PdF₂ (palladium fluoride) [Fm3̄m] by PBEsol => electronic density of states near the Fermi level (within about 0.2 eV) 1.820 states/eV per atom, Fermi velocity averaged over the Fermi surface 1.721 10⁵ m/s, total energy with respect to the rutile-type structure 219.0 meV/atom
intermetallic CoIrPt₄Al₈ [C2/m] by r2SCAN => a 13.86 Å, b 4.198 Å, lattice parameter c 7.266 Å, theoretical density 9.951 g/cm3, mean nearest-neighbour (NN) spacing 2.523 Å, lattice angle β of the conventional cell 100.0 degrees
Ta₂Zn₂C (tantalum zinc carbide) [R3̄m] by LDA => electronic density of states near the Fermi level (within about 0.2 eV) 0.409 states/eV per atom
intermetallic TiCoBi [F4̄3m], fixed TiCoSb cell by PBEsol => maximum site-projected spin moment 0.000 Bohr magnetons
Ag2Al [Pmmn], -1.5% biaxial strain in the (001) plane, other dimensions held by MS0 => calculated band gap 0.00 eV
intermetallic FeSnPb [Ima2], FM state by r2SCAN => a 5.421 Å, b 6.905 Å, lattice parameter c 6.886 Å, theoretical density 9.837 g/cm3, mean nearest-neighbour (NN) spacing 2.833 Å
cubic PbVO₃ [Pm3̄m] by r2SCAN => theoretical density 8.715 g/cm3, mean nearest-neighbour (NN) spacing 2.100 Å, a 3.878 Å, mean distance between the lead site and the 12 closest atoms 2.742 Å
Ga₂Al₄P₃As₃ [Pm], (001)-plane biaxial strain: -1% by r2SCAN => atomic volume 21.3 Å^3/atom
YTaO₄ (yttrium tantalum oxide) [P4̄m2], at p = 7.5 GPa by HSE06@PBE => calculated direct band gap 4.824 eV; vs experimental value: YTaO4 (C2/c) at ambient pressure: optical gap = 5.0 eV (single crystal, absorption edge from Tauc plots of polarized transmittance)
LiAgAuTaTe4 [P222] by r2SCAN => ΔH_f -0.46 eV per atom
BaHg₄Sb₂ (barium mercury antimonide) [C2/m] by MACE-MPA-0 (machine-learned potential) => ΔH_f -0.25 eV per atom
B2 NiAl [Pm3̄m] by PBEsol => theoretical density 6.064 g/cm3, mean nearest-neighbour (NN) spacing 2.479 Å, a 2.863 Å, mean distance between the aluminum site and the 12 closest atoms 2.607 Å; vs experimental value: density = 5.9 g/cm³ (B2), a = 2.88 Å